Crystal & Symmetry & System & Functional & Remark & Result & experimental value \\
\hline
FeCoNi2 & Cm & +2% biaxial strain in the (001) plane & MEAM (force field) & - & E$_{strain}$ 7.627 meV atom⁻¹; average in-plane stress (σ$_{xx}$ + σ$_{yy}$)/2 (tensile > 0) 5.276 GPa & - \\
Tl$_9$Sb$_2$AsS$_9$ & P3m1 & +1% biaxial strain in the (11-20) plane & PBE & - & conduction-band effective mass 0.59 m0 & - \\
YLuGa$_2$O$_6$ & I-42m & at 10 GPa & PBE & - & unit cell dimension a 5.282 Å; c-axis lattice parameter 7.570 Å; theoretical density 7.853 g/cm^3; average nearest-neighbor distance ⟨d$_{NN}$⟩ 1.997 Å; minimum first-shell coordination distance d$_{min}$ of Ga 1.892 Å; maximum first-shell bond length around gallium 1.953 Å & - \\
Mn3Co3AsSbP & P-6 & at 7.5 GPa & PBE & - & unit cell dimension a 6.082 Å; c-axis lattice parameter 3.544 Å; theoretical density 8.327 g/cm^3; average nearest-neighbor distance ⟨d$_{NN}$⟩ 2.312 Å; minimum first-shell coordination distance d$_{min}$ of Mn 2.420 Å; maximum first-shell bond length around manganese 3.040 Å & - \\
NbW$_3$S$_7$Se & P3m1 & - & GFN1-xTB (tight binding) & - & cell volume per atom 17.1 A^3/atom & - \\
cubic lithium bismuthide & Fm-3m & -1.5% uniaxial strain along [111] & GW (G0W0 from PBE) & - & calculated E$_g$ 0.93 eV & unstrained Li3Bi (Fm-3m): band gap = 0.7 eV (thermal gap) \\
H$_3$ScO$_3$ & P2$_1$/c & - & PW91 & - & calculated E$_g$ 4.87 eV & - \\
Mg$_2$ZnO$_3$ & I4/mmm & -0.8% uniaxial strain along [100] & LDA & - & E$_{strain}$ 0.577 meV atom⁻¹; uniaxial stress (tension positive) -2.497 GPa & - \\
Au$_7$In$_3$ & C2 & - & PBE & - & E$_f$ -0.12 eV atom⁻¹ & - \\
ReSTe & P3m1 & - & PBE & - & average DOS within approximately ±0.4 eV of the Fermi level 0.699 states/eV per atom & - \\
GeSi$_5$ & P3m1 & +2.25% biaxial strain in the (0001) plane & optB88-vdW & without LO-TO splitting & top zone-centre optical mode 485 cm^-1 & - \\
1T-platinum diselenide & - & +2.4% biaxial strain in the (0001) plane & LDA & - & lowest optical phonon frequency at Γ (imaginary shown as negative) 156.3 cm^-1 & - \\
ordered W$_{0.5}$Mo$_{0.5}$Se$_2$ & - & 2D sheet & PBE & - & IP 5.21 eV & - \\
TiSi (titanium monosilicide) & Cmmm & +3% biaxial strain in the (001) plane & r2SCAN & without LO-TO splitting & top zone-centre optical mode 357 cm^-1 & - \\
Sr$_2$PbO$_4$ (strontium orthoplumbate) & Pbam & -0.75% uniaxial strain along [100] & PET-OMat-S (machine-learned potential) & - & cell volume per atom 16.2 A^3/atom & unstrained Sr2PbO4 (Pbam): volume = 15.47 Å³/atom (diffraction) \\
NbW$_3$CrN$_5$ & P3m1 & - & LDA & - & total magnetic moment per atom 0.00 μB/atom & - \\
HfWO$_4$ & P4/mmm & - & r2SCAN & doubtful: it includes the strain energy of another functional's geometry & E$_f$ -2.67 eV atom⁻¹ & - \\
K$_2$MnAs$_2$O$_7$ & P-42$_1$m & - & PBE+U & - & maximum local spin moment 4.600 μ_B & - \\
tetragonal lanthanum oxychloride & - & +4.5% biaxial strain in the (100) plane, other dimensions held & PBEsol+D3(BJ) & doubtful & hole effective mass (harmonic mean over directions) 1.037 m0 & - \\
Ti$_6$CN$_5$ & C2/m & +1.5% biaxial strain in the (001) plane & PBEsol & - & calculated E$_g$ 0.00 eV & - \\
Cs$_2$Tl$_2$I$_3$Cl$_3$ & R3m, no. 160 & (0001)-plane biaxial strain: +1% & PBEsol & - & cell volume per atom 40.2 A^3/atom & - \\
BaAlBO$_3$F$_2$ & P-62c & -1.5% biaxial strain in the (0001) plane, other dimensions held & PBEsol & - & E$_{strain}$ 4.352 meV atom⁻¹; average in-plane stress (σ$_{xx}$ + σ$_{yy}$)/2 (tensile > 0) -3.842 GPa & - \\
AlB$_5$P$_6$ & P-62m & at 4 GPa & PBE+D3(BJ) & - & unit cell dimension a 5.724 Å; c-axis lattice parameter 6.216 Å; theoretical density 2.512 g/cm^3; average nearest-neighbor distance ⟨d$_{NN}$⟩ 1.882 Å; minimum first-shell coordination distance d$_{min}$ of P 1.794 Å; maximum first-shell bond length around phosphorus 1.910 Å & - \\
TaVH & Cm & -2% biaxial strain in the (001) plane & optB88-vdW & - & average DOS within approximately ±0.2 eV of the Fermi level 0.628 states/eV per atom; avg. Fermi velocity v$_F$ 4.306 10⁵ m/s; E$_{strain}$ 5.615 meV atom⁻¹; average in-plane stress (σ$_{xx}$ + σ$_{yy}$)/2 (tensile > 0) -4.472 GPa & - \\